DFT results

| crystal | symmetry | theory | atomic volume [Å3/atom] | experiment |
|---|---|---|---|---|
| BaSrAl | Cmcm, No. 63 | DFT-r2SCAN | 45 | - |
| Y6Mg23Ga | Fm-3m | DFT-r2SCAN | 24 | - |
| C11H12ClO4P | P-1, No. 2 | r2SCAN+rVV10 | 10 | - |
| Y8GaSn2 | C2/m | DFT-r2SCAN | 29 | - |
| FeAlB | Pmma, No. 51 | DFT-r2SCAN | 10 | - |
| SrPtCl6 | R-3m, No. 166 | r2SCAN+rVV10 | 25 | - |
| CaLa6In5 | Immm, No. 71 | DFT-r2SCAN | 32 | - |
| NH4(HCl)4Cl | I41/a, No. 88 | r2SCAN+rVV10 | 17 | - |
| Tm3Ru2Ge3 | Cmcm | DFT-r2SCAN | 19 | - |
| NiRh4ZnIn2 | P4/mmm, No. 123 | DFT-r2SCAN | 15 | - |
| PON | P32 | DFT-r2SCAN | 11 | - |
| W3Mo | P4/mmm | DFT-r2SCAN | 16 | - |
| Sr2Ru2Rh3B4 | Fmmm | DFT-r2SCAN | 14 | - |
| KHClF | Ima2, No. 46 | DFT-r2SCAN | 19 | - |
| Mg2Ga2Te5 | P-3m1, No. 164 | r2SCAN+rVV10 | 30 | - |
| CaZnMnF6 | P-31c, No. 163 | r2SCAN+U | 13 | - |
| ZrCo3P2 | C2/m | DFT-r2SCAN | 12 | - |
| C5H5CdCl3N4 | P21/c, No. 14 | r2SCAN+rVV10 | 13 | volume 13.74 Å³/atom (298 K, diffraction) |
| Ti5Nb2Pd | I4/mmm, No. 139 | DFT-r2SCAN | 17 | - |
| Ba6SrCa2 | Fmmm, No. 69 | DFT-r2SCAN | 61 | - |
| CaYPd2 | Fm-3m, No. 225 | DFT-r2SCAN | 21 | - |
| Sn3(P2O7)2 | P21/c | DFT-r2SCAN | 14 | - |
| ScPd2Bi | Fm-3m, No. 225 | DFT-r2SCAN | 19 | - |
| SrSO4 | P21/c, No. 14 | DFT-r2SCAN | 13 | SrSO4 (Pnma): volume 12.78 Å³/atom (diffraction) |
| Y7Pd2Te2 | Imm2 | DFT-r2SCAN | 28 | - |
| C15H10BrClO2S | P-1, No. 2 | r2SCAN+rVV10 | 11 | - |
| Ca12PtZn6 | Im-3, No. 204 | DFT-r2SCAN | 29 | - |
| RbHgCl2F | P21/m, No. 11 | r2SCAN+rVV10 | 25 | - |
| Ag7Ga5 | C2/m | DFT-r2SCAN | 17 | - |
| C13H9NO5 | P-1, No. 2 | r2SCAN+rVV10 | 10 | - |
| LiPbAuS2 | P2/c, No. 13 | DFT-r2SCAN | 22 | - |
| LaYCo17 | R3m, No. 160 | DFT-r2SCAN | 13 | - |